First-principles data

Compound & Space group & System & Functional & Calculated band gap [eV] & measured \\
\hline
hexagonal ScPdGa (11-20) & #187 & 10.9 Å film & HSEsol & 0.00 & - \\
Zn2TaN3 & C2/m & - & DFT (PBEsol) & 0.99 & Zn2TaN3 (alloy, P63mc): band gap = 2.4 eV (film, UV-Vis absorption) \\